Calculated properties

According to PBEsol, strontium titanate (SrTiO<sub>3</sub>) in #160 has a theoretical smallest direct gap of 2.294 eV. Experiment gives SrTiO3 (cubic perovskite, Pm-3m) a smallest direct gap of 3.77 eV (single crystal, 300 K, spectroscopic ellipsometry). At the r²SCAN level, Al<sub>2</sub>Ga<sub>3</sub>InN<sub>6</sub> in #8 ((001) in-plane biaxial strain of -1%) shows a longest distance from Ga to its first shell of neighbours of 1.990 Å and a strain normal to the (001) plane of 0.540 %. At the PBE level, β-Ge3N4 in P63/m (-0.5% biaxial strain in the (0001) plane) shows a strain normal to the (0001) plane of 0.240 %. At the SevenNet-0 (machine-learned potential) level, InBNSb in #160 (remark: doubtful: it relaxed to a cell whose proportions differ from the given one's by over 8%) shows an elastic constant C44 of 13.49 GPa, a Poisson's ratio (Hill average) of 0.364, a longitudinal speed of sound in a polycrystal of 3.700 km/s, a transverse speed of sound in a polycrystal of 1.712 km/s and an elastic Debye temperature of 219.5 K.